demicheleite-(I) (BiSI), (010) surface, t_film = 8.3 Å by HSE06@PBE => computed minimum direct band gap 2.978 eV; vs observed: bulk BiSI (Pnma): smallest direct gap 1.63 eV (room-temperature photoluminescence peak)
tetragonal lanthanum platinum silicide LaPt₂Si₂ (space group P4/nmm, no. 129), (110) surface, t_film = 8.5 Å by r²SCAN => density of states within about 0.2 eV of the Fermi energy 0.273 states/eV per atom
rhombohedral In₂Al₃P₂As₃ (space group R3m, no. 160), (112̄0) surface, t_film = 8.2 Å by GGA-PBE => E_surf 0.6 J/m2
CrRuCuIn (space group P4mm), (110) surface, 6.8 Å film by GGA-PBEsol (remark: not the ground state; doubtful) => vacuum work function 4.7 eV
WMoSi4, (100) film, about 8 Å thick ({001} on the underlying tetragonal axes), with Ge for the outermost Si by AM05 => vacuum work function 4.3 eV
tetragonal iridium palladium nickel germanide IrPd₂NiGe₂ (space group P4̄m2, no. 115), (001) surface, t_film = 19.1 Å by GGA-PBEsol => E_surf 1.4 J/m2
Ag4AlIn3 (space group P-6m2) by PET-OMAD-S (machine-learned potential) => bulk modulus 74 GPa
trigonal ordered InTe₀.₅Se₀.₅ (space group P3m1, no. 156), 2D sheet, 2L by DFT-LDA => computed minimum direct band gap 0.729 eV
orthorhombic PdNiGeSi (space group Pmn2₁, no. 31), (100) surface, t_film = 10.3 Å by GGA-PBEsol => E_surf 1.6 J/m2
trigonal copper zirconium phosphide Cu₂ZrP₂ (space group P3̄m1, no. 164), (0001) surface, t_film = 18.2 Å by GGA-PBEsol => E_surf 0.8 J/m2
HfZrSe₂Te₂, 2D sheet by GGA-PBEsol (remark: doubtful) => vacuum work function 4.9 eV
orthorhombic magnesium mercury zinc oxide Mg₂HgZnO₄ (space group Amm2, no. 38) by HSE => computed largest energy gap near the Fermi level 2.022 eV, computed energy separation between the highest filled and lowest empty states 2.022 eV
rhombohedral CrCl₃ (space group R3̄, no. 148) by LAK => computed bandgap energy 2.7 eV; vs observed: optical gap 1.76 eV (single crystal, low-temperature absorbance)
TlSe-type TlS by vdW-DF => formation energy per atom -0.4 eV/atom; vs observed: formation enthalpy -52.72 kJ/mol, or -0.2732 eV/atom (298 K)
rhombohedral ordered Mg₀.₅Cd₀.₅S (space group R3m, no. 160) by SevenNet-0+D3(BJ) (machine-learned potential) => formation energy per atom -1.1 eV/atom
rhombohedral ordered Al₀.₅In₀.₅N (space group R3m, no. 160), (112̄0) surface, t_film = 6.6 Å by HSE06@PBE => computed minimum direct band gap 2.204 eV; vs observed: Al0.5In0.5N (alloy, wurtzite, P63mc): optical gap 2.56 eV (film, sputtered on sapphire, degenerate n-type 10^20-10^21 cm-3, Burstein-Moss shifted)
tetragonal palladium sulfide Pd₄S (space group P4̄2₁c, no. 114), (100) surface, t_film = 10.1 Å by r²SCAN => density of states within about 0.2 eV of the Fermi energy 0.776 states/eV per atom
hexagonal TiMoS₂Se₂ (space group P6̄m2, no. 187), point defect N_S, 1-in-8 replacement by PBE+D3(BJ) => ΔE_sub 1.4 eV
wurtzite MgO (space group P6₃mc, no. 186), point defect Oᵢ×, in the oxygen-rich limit, using a cell of 48 atoms by rSCAN (remark: doubtful: it includes the strain energy of another functional's geometry) => defect formation enthalpy ΔHf 1.4 eV
tetragonal CeAsS (space group P4/nmm, no. 129) by GGA-PBE => atomic volume 22 Å^3/atom
orthorhombic SnC₂SiO₈ (space group Imm2, no. 44) by GGA-PBEsol => static dielectric constant 7
CuAl5, (001) film, about 13 Å thick ({111} on the underlying cubic axes), with Pt for the outermost Al by r²SCAN (remark: doubtful) => density of states within about 0.2 eV of the Fermi energy 0.259 states/eV per atom
monoclinic LaYTaNbO₈ (space group C2, no. 5) by MACE-MPA-0 (machine-learned potential) => formation energy per atom -3.3 eV/atom
orthorhombic tungsten molybdenum silicide W₂MoSi₆ (space group Fmmm, no. 69), (001) surface, t_film = 13.6 Å by MACE-MPA-0 (machine-learned potential) => E_surf 2.0 J/m2
Pb4TeSSe2 (space group I4/mmm) by GGA-PBEsol => atomic volume 29 Å^3/atom
AlPO4 (space group I-4), (100) surface, 10.1 Å film by GGA-PBEsol => ionization energy 8.4 eV
trigonal titanium sulfide TiS₂ (space group P3̄m1, no. 164) by r2SCAN+rVV10 (remark: doubtful: the gap is so narrow that the bands may be crossed or inverted) => computed bandgap energy 0.1 eV; vs observed: band gap 0.3 eV (give or take 0.1, an indirect gap, at an unstated temperature, by angle-resolved photoemission, on a nearly stoichiometric sample)
monoclinic hafnium zirconium selenide Hf₂ZrSe₆ (space group C2/m, no. 12) by PBE+D3(BJ) => formation energy per atom -1.3 eV/atom
tetragonal yttrium nickel phosphide YNi₂P₂ (space group I4/mmm, no. 139), (100) surface, t_film = 5.7 Å by GGA-PBE => vacuum work function 3.8 eV
Ni, (110) surface, t_film = 7.3 Å by GGA-PBEsol => avg. NN distance rNN 2.367 Å, vertical distance between the film's topmost and bottommost nuclei 5.931 Å, minimum interatomic distance 2.355 Å
tetragonal intermetallic Ti₂AuCu (space group P4mm, no. 99), (110) surface, t_film = 6.8 Å by WC (remark: doubtful: it includes the strain energy of another functional's geometry) => E_surf 2.1 J/m2
ε-FeSi (space group P2₁3, no. 198) by PET-OMat-S (machine-learned potential) => formation energy per atom -0.5 eV/atom; vs observed: formation enthalpy -80.4 kJ/mol (cubic)